| compound | symmetry | system | functional | remark | result | experiment |
|---|---|---|---|---|---|---|
| Zn7Be5Si6O24 | P1 | gap: HSE06, wavelength: 266, thickness: 500 | r2SCAN with independent particles and HSE06's gap, where absorption reaches 1 per μm | - | absorption onset (α = 1 μm⁻¹) 6.09 eV | - |
| MoTi₃ | R3̄m, rhombohedral | - | r²SCAN | - | total magnetic moment per atom 0.57 Bohr magnetons per atom | - |
| TiNb3Fe4Al16 | P4/mmm | - | PBEsol | the magnetic order is undecided | total magnetic moment per atom 0.16 Bohr magnetons per atom | - |
| In2SnO4 | P-3 | - | r2SCAN+rVV10 | - | total magnetic moment per atom 0.00 Bohr magnetons per atom | - |
| Sc₂SiTi | I4/mmm, tetragonal | - | r²SCAN | - | calculated electronic band gap 0.00 eV | - |
| Hg₂O₂Rb | P1̄, triclinic | - | r²SCAN | - | ΔH_f -0.70 eV per atom | - |
| CoCuFeNiO₄ | Cm, monoclinic | - | r2SCAN+U | - | average volume per atom 10.4 Å³/atom | - |
| B₆CoTi₂ | Pmma, orthorhombic | - | r²SCAN | - | bulk modulus K 259 GPa | - |
| sodium tantalate (NaTaO₃) | Fd3̄m, cubic | - | r2SCANh | - | calculated electronic band gap 4.03 eV | NaTaO3 (orthorhombic perovskite, Pnma): band gap 4.0 eV |
| zincblende copper(I) chloride | - | - | r²SCAN | - | average volume per atom 19.2 Å³/atom | volume 19.90 Å³/atom (diffraction) |
| GeCF | P-3m1 | - | r2SCAN+rVV10 | - | total magnetic moment per atom 0.00 Bohr magnetons per atom | - |
| CuSi₂V | P2₁/m, monoclinic | - | r²SCAN | - | crystal density 5.08 g/cm^3; energy relative to competing phases 317 meV atom⁻¹; cohesive energy 4.51 eV per atom; N(E_F) 0.32 per eV per atom | - |
| Y2BO3N | P3m1 | - | r²SCAN | - | shear modulus μ 25 GPa; Young's modulus 71 GPa | - |
| HgMnF4 | I41md | - | r2SCAN+U | - | ΔH_f -2.26 eV per atom | - |
| Y3ZrO6 | R-3 | - | the RPA on formation and cohesion (on r2SCAN's orbitals) | - | RPA cohesive energy 7.04 eV per atom | - |
| CuO₂Ti | Imma, orthorhombic | - | r2SCAN+U | - | crystal density 5.09 g/cm^3; energy relative to competing phases 76 meV atom⁻¹; N(E_F) 0.09 per eV per atom | - |
| Ir₂O₁₂RuSiTi₂ | Cmmm, orthorhombic | - | r2SCAN+U | - | crystal density 7.32 g/cm^3; energy relative to competing phases 73 meV atom⁻¹; N(E_F) 0.13 per eV per atom | - |
| Al2GeSb2 | Pmm2 | - | r2SCAN+rVV10 | - | crystal density 4.41 g/cm^3; energy relative to competing phases 29 meV atom⁻¹; cohesive energy 3.59 eV per atom; N(E_F) 0.04 per eV per atom | - |
| C₂TiW | P6₃/mmc, hexagonal | - | r²SCAN | - | average volume per atom 10.4 Å³/atom | - |
| AlBi₂In | P4̄m2, tetragonal | - | r2SCAN+rVV10 | - | crystal density 6.69 g/cm^3; energy relative to competing phases 20 meV atom⁻¹; cohesive energy 2.87 eV per atom; N(E_F) 0.00 per eV per atom | - |
| CoNbY | P4/nmm, tetragonal | - | r²SCAN | - | ΔH_f -0.03 eV per atom | - |
| ScCrSi | P4/nmm | - | r²SCAN | - | ΔH_f -0.59 eV per atom | - |
| AsRb₃S₂SeTe | P2₁/c, monoclinic | - | r²SCAN | - | high-frequency dielectric constant ε_∞ (r2SCAN) 3.47 | - |
| GeS₅Sr₂Zn | Pbca, orthorhombic | - | r²SCAN | - | average volume per atom 23.6 Å³/atom | - |
| Mo4C | P21/c | - | r²SCAN | - | ΔH_f -0.03 eV per atom | - |
| Mn₃Zn | P4/mmm, tetragonal | - | r²SCAN | - | crystal density 6.59 g/cm^3; energy relative to competing phases 5 meV atom⁻¹; cohesive energy 2.85 eV per atom; N(E_F) 0.55 per eV per atom | - |
| Y3N | P-3m1 | - | r²SCAN | - | maximum local moment m_max 0.44 Bohr magnetons; μ_0M_s 0.00 T; absolute DOS spin polarization at E_F 0.00 %; magnetic energy difference ΔE = E_other − E_FM (lowest-energy other order) -13 meV per magnetic atom | - |
| B₂CoMn₂ | P4/mbm, tetragonal | - | r²SCAN | - | ΔH_f -0.40 eV per atom | - |
| Au3SeF | P-1 | - | r2SCAN+rVV10 | - | crystal density 12.07 g/cm^3; energy relative to competing phases 51 meV atom⁻¹; cohesive energy 3.44 eV per atom; N(E_F) 0.14 per eV per atom | - |
| B₂MnTa₂ | P4/mbm, tetragonal | - | r²SCAN | - | shear modulus μ 205 GPa; Young's modulus 485 GPa | - |
| As₉F | R3, rhombohedral | (0001) surface | r2SCAN+rVV10 | - | surface energy 0.05 J m-2 | - |
| Cu₅FeGa₄O₁₃Sc₂ | P6̄m2, hexagonal | - | r2SCAN+U | - | shear modulus μ 53 GPa; Young's modulus 144 GPa | - |